How well do first-principles methods describe (C6H18N2)Cl2 (P-1)?

### Volume
| source | value | notes |
|---|---|---|
| expt. | 9.35 Å³/atom | 293 K, diffraction |
| r2SCAN+rVV10 | 8.43 Å³/atom | calculated |